Calculated properties

Within TM, cubic MgZrAuAg (space group F-43m) is found to have a formation energy of -0.34 eV/atom.
Within rMGGAC, hexagonal AgAuI2 (space group P63/mmc) (using the KAuI2 cell parameters) is found to have a calculated band gap of 2.15 eV.
LaSc2In (space group P4/mmm) was studied in MACE-MPA-0 (machine-learned potential), where its bulk modulus equals 43 GPa.
Within BLYP, monoclinic AgAlSe2O8 (space group C2/m) is found to have a calculated band gap of 2.01 eV.
B1 SrO was studied in SCAN+rVV10, where its formation energy equals -3.09 eV/atom. In the lab, it shows a formation enthalpy of -3.06 eV/atom (rock salt).
Within evGW0@r²SCAN, Zn2As2O7 (space group C2/m) (on the lattice of Mn2As2O7) is found to have a calculated band gap of 4.78 eV.
Within DD-PBE0, rhombohedral Ra4BiP3H4 (space group R3m) is found to have a calculated band gap of 1.45 eV.
tetragonal ordered AlP0.2As0.8 (space group I-4) was studied in PBE0, where its calculated band gap equals 2.79 eV.
hexagonal La2Ni3Ge (space group P-6m2) was studied in SevenNet-l3i5 (machine-learned potential) (remark: without LO-TO splitting), where its highest zone-center phonon frequency equals 216 cm-1.
Within MACE-MPA-0 (machine-learned potential), trigonal SnCd2SSe2 (space group P3m1) is found to have a volume of 24.1 Å³/atom.
Within PBEsol, rhombohedral AgInSe2 (space group R-3m) (biaxial ε∥ = +1.5%, (11-20) plane) (remark: without LO-TO splitting) is found to have a highest zone-center phonon frequency of 161 cm-1. When unstrained AgInSe2 (I-42d) is measured, the highest zone-centre phonon is 219 cm⁻¹ (single crystal, polarised far-infrared reflectivity at room temperature).
Within HSE03+SOC, monoclinic Ba4PN (space group P2/m) is found to have a density of states within about 0.2 eV of the Fermi level of 0.474 states/eV per atom.
BaZrN2 (space group P4/nmm) (at 12 GPa) was studied in PBEsol, where its lowest optical phonon at the zone centre (negative if imaginary) equals 85.48 cm⁻¹.
Within mBEEF, orthorhombic Sc2SSe2 (space group Immm) is found to have a calculated band gap of 1.01 eV.
orthorhombic ordered CsBr0.75I0.25 (space group Cmmm) was studied in LC-ωPBE, where its lowest optical phonon at the zone centre (negative if imaginary) equals 23.54 cm⁻¹.
1T-HfS2 (space group P-3m1) (-0.75% uniaxial strain along [11-20]) was studied in MS1, where its calculated band gap equals 1.27 eV. Measurements on HfS2 (P-3m1) find a band gap of 2.06 eV (an indirect gap, at 20 K, by optical transmittance and thermoreflectance, on a single crystal).